First-principles data

MnCuSI (Cc) was studied in a study of an altermagnet's splitting in HSE06 (with r2SCAN's k-mesh correction) (remark: from a coarse k-mesh), where its HSE06 mean altermagnetic band splitting equals 0.061 eV. chalcopyrite CdGeAs₂ was studied in r2SCAN meta-GGA, where its ρ equals 5.50 g/cm^3, its energy above the convex hull of competing phases equals -21 meV atom⁻¹ and its atomization energy per atom equals 2.82 eV per atom. Measurements on it find a density of 5.61 g/cm³ (298 K, pycnometry). Within r2SCAN+U, FeMn₂AsO₈ (Cmmm) is found to have a ρ of 5.37 g/cm^3 and an energy above the convex hull of competing phases of 22 meV atom⁻¹. Within r2SCAN+U+rVV10, vanadium molybdenum oxide (VMoO₃) (R3c) is found to have a volume per atom of 11.0 A^3/atom. Within r2SCAN meta-GGA, LiBF₄ (I4₁/a) is found to have a ρ of 2.42 g/cm^3 and an atomization energy per atom of 5.02 eV per atom. Experimentally, LiBF4 (orthorhombic) has a density of 1.967 g/cm³. Within r2SCAN+rVV10, thallium vanadium molybdenum sulfide (TlVMo₃S₈) (P6̄m2) is found to have a bulk elastic modulus of 43 GPa. Within r2SCAN+rVV10, potassium cobalt oxide (K₂CoO₂) (Cmcm) is found to have an energy above the convex hull of competing phases of 110 meV atom⁻¹. MnCr2V3O6(OH)6 (P1) was studied in r2SCAN+U+rVV10, where its ρ equals 4.32 g/cm^3 and its energy above the convex hull of competing phases equals 15 meV atom⁻¹. Within r2SCAN meta-GGA, yttrium tantalum rhenium nitride (Y₂TaReN₆) (R3) is found to have a volume per atom of 12.3 A^3/atom. Cr₂CoO₄ spinel was studied in r2SCAN meta-GGA, where its calculated lowest direct bandgap equals 1.68 eV. Experiment gives it a band gap of 2.5 eV (single crystal, 10 K, optical conductivity onset from reflectivity). the Sc-Mg-Ru compound Sc₂Mg₂Ru (I4/mmm) was studied in the RPA on formation and cohesion (on PBEsol's orbitals), where its cohesive energy in the random-phase approximation equals 3.61 eV per atom and its compound formation energy from RPA total energies equals -0.32 eV per atom. Within r2SCAN+rVV10, MnFeOF5 (P1) is found to have a largest atom-resolved magnetic moment of 3.74 Bohr magnetons, a net magnetization of 0.00 T and an E(lowest non-FM order) − E(FM) of -118 meV per magnetic atom. Within r2SCAN+D4, alpha-WCl₆ is found to have a volume per atom of 26.0 A^3/atom. Measurements on it find a volume of 25.50 Å³/atom (diffraction). Within r2SCAN meta-GGA, Ba₂SiP₄ (I4̄2d) is found to have a ρ of 3.88 g/cm^3, an energy above the convex hull of competing phases of -26 meV atom⁻¹ and an atomization energy per atom of 4.14 eV per atom. KAgO2 (Cmcm) was studied in DFT (PBE), where its ρ equals 3.69 g/cm^3, its energy above the convex hull of competing phases equals -47 meV atom⁻¹ and its atomization energy per atom equals 3.11 eV per atom. CsAg2ICl2 (P21/m) was studied in DD-r2SCANH with spin-orbit coupling, where its difference between the lowest direct and fundamental band gaps (E_dir − E_g) in DD-r2SCANH equals 0.00 eV. Within r2SCAN+rVV10, RbTlAc2Te4 (R-3m) is found to have a volume per atom of 41.5 A^3/atom. thallium tin telluride (Tl₂SnTe₂) (P3̄m1) was studied in r2SCAN+rVV10, where its calculated bandgap equals 0.00 eV. the Nb-Ga-Sn compound Nb₅GaSn₂ (I4/mcm) was studied in DFT (PBE), where its enthalpy of formation equals -0.24 eV per atom. Within r2SCAN meta-GGA, lithium nickel iron oxide (LiNi₂FeO₄) (P4/mmm) is found to have a volume per atom of 8.7 A^3/atom. cobalt platinum nitride (Co₃PtN) (P6₃/mmc) was studied in r2SCAN meta-GGA, where its net magnetic moment μ equals 0.00 Bohr magnetons per atom. Within r2SCAN meta-GGA, lanthanum nickel nitride (La₂NiN₂) (I4/mmm) is found to have an enthalpy of formation of -1.25 eV per atom. Sc₂S₃O₁₂ (R3̄c) was studied in G₀W₀@r2SCAN, before the exciton, where its calculated G0W0 band gap without excitonic effects equals 8.41 eV. Within DFT (PBE), A15 V₃Ge (Pm3̄n) is found to have an enthalpy of formation of -0.34 eV per atom. Experiment gives it a formation enthalpy of -141.2 kJ/mol (cubic, 298 K). CaEuC₂O₆ (R3̄) was studied in HSE06 hybrid DFT, where its Heyd–Scuseria–Ernzerhof (HSE06) energy gap E_g equals 3.42 eV. Within r2SCAN meta-GGA, magnesium titanium oxide (Mg₂TiO₄) (Imma) is found to have a ρ of 3.56 g/cm^3, an energy above the convex hull of competing phases of 23 meV atom⁻¹ and an atomization energy per atom of 5.92 eV per atom. In experiments on Mg2TiO4 (cubic, Fd-3m), the density is 3.52 g/cm³. Within r2SCAN+U, lithium molybdenum oxide (LiMo₂O₄) (P2₁) is found to have a net magnetic moment μ of 0.71 Bohr magnetons per atom. copper gold iodide (CuAuI₄) (C2/c) was studied in HSE06 hybrid DFT, where its calculated lowest direct bandgap equals 0.77 eV, its ρ equals 5.67 g/cm^3 and its energy above the convex hull of competing phases equals 14 meV atom⁻¹. barium ruthenium phosphide (BaRuP) (P4/nmm) was studied in r2SCAN meta-GGA, where its calculated bandgap equals 0.00 eV. Within HSE06 hybrid DFT, beryllium telluride (BeTe) (R3m) is found to have a calculated lowest direct bandgap of 3.74 eV. In the lab, BeTe (F-43m) shows a smallest direct gap of 4.1 eV (298 K). Within r2SCAN+U, lithium iron fluoride (LiFe₂F₆) (P1) is found to have a net magnetic moment μ of 0.11 Bohr magnetons per atom. Within DFT (PBE), cubic K2SeBr6 (Fm-3m) is found to have a net magnetic moment μ of 0.00 Bohr magnetons per atom.